Simulation summary

Compound; Space group; System; experiment; Functional; Result
1T-TiS2; P-3m1; Sc substituting for Ti, under +3% of biaxial strain in the (0001) plane, 16.7% Sc; -; PBE+D3(BJ); "a-axis lattice constant 3.458 Å; lattice parameter c 5.420 Å; average bond length at the dopant site (6 nearest neighbors) 2.525 Å; relative variation of the volume per atom -0.516 %"
Zn5S2Se2Te; I-4m2, No. 119; -; -; DFT (PBE); "a-axis lattice constant 4.050 Å; lattice parameter c 28.38 Å; calculated density 4.828 g cm⁻³; mean nearest-neighbor separation 2.453 Å; shortest interatomic distance 2.395 Å"
TiO2; Pnma, No. 62; vanadium at the Ti position, 1 out of 8; -; DFT (PBE); "a-axis lattice constant 5.934 Å; unit-cell edge length b 3.746 Å; lattice parameter c 9.094 Å; average bond length at the dopant site (5 nearest neighbors) 1.875 Å; relative variation of the volume per atom -1.208 %"
MoW3S5Se3; Cm, No. 8; P at the S position (site 5 of 5), with 10% phosphorus; -; PBE+D3(BJ); "a-axis lattice constant 25.07 Å; unit-cell edge length b 3.209 Å; lattice parameter c 5.552 Å; average bond length at the dopant site (3 nearest neighbors) 2.423 Å; relative variation of the volume per atom -0.836 %"
AlIn2N2As; Pm, No. 6; Se at the N position (site 1 of 4), with 25% selenium; -; DFT (PBEsol); "a-axis lattice constant 6.562 Å; unit-cell edge length b 3.760 Å; lattice parameter c 9.462 Å; average bond length at the dopant site (4 nearest neighbors) 2.581 Å; relative variation of the volume per atom 14.98 %"
PdPtSi; F-43m, No. 216; Fe at the Pd position, 1 out of 8; -; DFT (PBE); "a-axis lattice constant 5.701 Å; average bond length at the dopant site (4 nearest neighbors) 2.357 Å; relative variation of the volume per atom -1.556 %"
Au3Cu; Cmmm; Pt substituting for Cu, 25% Pt; -; DFT (PBEsol); "a-axis lattice constant 5.742 Å; unit-cell edge length b 11.38 Å; lattice parameter c 3.958 Å; average bond length at the dopant site (12 nearest neighbors) 2.845 Å; relative variation of the volume per atom 1.176 %"
MoSiC2; R3m, No. 160; Ta at the Mo position, with 25% tantalum; -; DFT (PBE); "a-axis lattice constant 3.138 Å; lattice parameter c 16.75 Å; average bond length at the dopant site (4 nearest neighbors) 2.114 Å; relative variation of the volume per atom 1.428 %"
WPt; P4/mmm; -; -; DFT (PBE); "a-axis lattice constant 2.738 Å; lattice parameter c 4.151 Å"
6H-SiC; P63mc, No. 186; Ga at the Si position (site 3 of 3), 1 out of 24; -; DFT (PBE); "a-axis lattice constant 3.100 Å; lattice parameter c 15.26 Å; average bond length at the dopant site (4 nearest neighbors) 2.008 Å; relative variation of the volume per atom 0.824 %"
ordered Hf0.875Zr0.125C; C2/m, No. 12; -; -; DFT (PBE); "a-axis lattice constant 10.41 Å; unit-cell edge length b 4.655 Å; lattice parameter c 9.311 Å; conventional unit-cell parameter β 116.6 °"
L10 NiFe; P4/mmm; -; a = 2.533, c = 3.582 Å (tetrataenite, tetraauricupride type, primitive tetragonal cell, Z=1); r2SCAN meta-GGA; "a-axis lattice constant 2.513 Å; lattice parameter c 3.535 Å"
ordered Ge0.25Si0.75O2; Pmmm, No. 47; Cl at the O position (site 4 of 4), with 6.25% chlorine; -; DFT (PBE); "a-axis lattice constant 2.798 Å; unit-cell edge length b 6.486 Å; lattice parameter c 6.173 Å; average bond length at the dopant site (3 nearest neighbors) 2.168 Å; relative variation of the volume per atom 10.30 %"
Y3InC; Pm-3m; -; a = 4.902 Å (single crystal, single-crystal diffraction); r2SCAN meta-GGA; a-axis lattice constant 4.919 Å
K2PdBr4; P4/mmm; -; a = 7.403, c = 4.293 Å; DFT (PBEsol); "a-axis lattice constant 7.328 Å; lattice parameter c 4.271 Å"
MoNbS4; Cm, No. 8; Ta at the Nb position, with 25% tantalum; -; r2SCAN+D3(BJ); "a-axis lattice constant 12.18 Å; unit-cell edge length b 3.261 Å; lattice parameter c 5.655 Å; average bond length at the dopant site (6 nearest neighbors) 2.442 Å; relative variation of the volume per atom 0.086 %"